Simulation summary

Calculations on HfMo5 (Cmmm, orthorhombic) with DFT-r2SCAN yield a lattice constant a of 4.502 Å, a lattice constant b of 9.648 Å, a lattice constant c of 4.513 Å, a density of 11.15 g/cm³ and a mean distance to the nearest neighbour of 2.736 Å.
With DFT-PBEsol, we obtain for KNp2Te6 (Immm, orthorhombic) (+2% (001) biaxial strain) a lattice constant a of 4.288 Å, a lattice constant b of 6.124 Å, a lattice constant c of 22.54 Å, a density of 7.177 g/cm³, a mean distance to the nearest neighbour of 3.079 Å and a shortest distance from Np to its first shell of neighbours of 3.063 Å.
Calculations on PdAu (R-3m, rhombohedral) with DFT-r2SCAN yield a lattice constant a of 2.855 Å, a lattice constant c of 13.80 Å, a density of 15.51 g/cm³ and a mean distance to the nearest neighbour of 2.830 Å.
Calculations on Ti7Fe4Co2 (C2/m) (at 12 GPa) with DFT-PBEsol yield a lattice constant a of 8.369 Å, a lattice constant b of 4.743 Å, a lattice constant c of 8.529 Å, a density of 7.035 g/cm³, a mean distance to the nearest neighbour of 2.401 Å and a shortest distance from Fe to its first shell of neighbours of 2.317 Å.
With DFT-HSE06, we obtain for BaCaSn2O6 (P4/mmm, tetragonal) a lattice constant a of 5.761 Å, a lattice constant c of 4.062 Å, a density of 6.292 g/cm³ and a mean distance to the nearest neighbour of 2.199 Å.
Calculations on ZrTiPt2Si2 (R3m, rhombohedral) with DFT-HSE06 yield a lattice constant a of 4.213 Å, a lattice constant c of 20.75 Å, a density of 9.143 g/cm³ and a mean distance to the nearest neighbour of 2.531 Å.
Calculations on Sc3InN4 (C2/c) (+1.5% biaxial strain in the (001) plane) with DFT-r2SCAN yield a lattice constant a of 11.29 Å, a lattice constant b of 6.536 Å, a lattice constant c of 5.555 Å, a density of 5.266 g/cm³, a mean distance to the nearest neighbour of 2.249 Å and a shortest distance from N to its first shell of neighbours of 2.224 Å.
Calculations on AuCl3 (P21/c, monoclinic) (at a pressure of 4 GPa) with r²SCAN+D3(BJ) yield a lattice constant a of 6.011 Å, a lattice constant b of 10.42 Å, a lattice constant c of 5.888 Å, a density of 5.756 g/cm³, a mean distance to the nearest neighbour of 2.278 Å and a shortest distance from Au to its first shell of neighbours of 2.258 Å. Experiment gives AuCl3 (P21/c) a = 6.57, b = 11.04, c = 6.44 Å (X-ray cell quoted from Acta Cryst. 11, on the paper's own axes). Experiment gives AuCl3 (monoclinic, P21/c) at ambient pressure a density of 4.7 g/cm³ (298 K).
With DFT-r2SCAN, we obtain for Ba3ZrTi2O9 (Pmm2) (+2% biaxial strain in the (010) plane) a lattice constant a of 4.159 Å, a lattice constant b of 11.95 Å, a lattice constant c of 4.242 Å, a density of 5.852 g/cm³, a mean distance to the nearest neighbour of 2.130 Å and a shortest distance from O to its first shell of neighbours of 1.810 Å.
Calculations on SnMo3Se6Te2 (P3m1, trigonal) (at a pressure of 4.5 GPa) with r²SCAN+rVV10 yield a lattice constant a of 3.426 Å, a lattice constant c of 24.96 Å, a density of 7.430 g/cm³, a mean distance to the nearest neighbour of 2.614 Å and a mean distance from the Mo site to its 6 nearest neighbours of 2.575 Å.
With DFT-r2SCAN, we obtain for TiVO4 (I-4m2, tetragonal) (+0.75% (001) biaxial strain) a lattice constant a of 3.781 Å, a lattice constant c of 9.342 Å, a density of 4.048 g/cm³, a mean distance to the nearest neighbour of 1.927 Å, a shortest distance from Ti to its first shell of neighbours of 1.933 Å and a longest distance from Ti to its first shell of neighbours of 1.999 Å.
With DFT-r2SCAN, we obtain for BaCdSbF (P4/nmm, tetragonal) a lattice constant a of 4.617 Å, a lattice constant c of 9.787 Å, a density of 6.217 g/cm³ and a mean distance to the nearest neighbour of 2.810 Å. Experiment gives it a = 4.579 Å (single crystal, 200 K, single-crystal diffraction).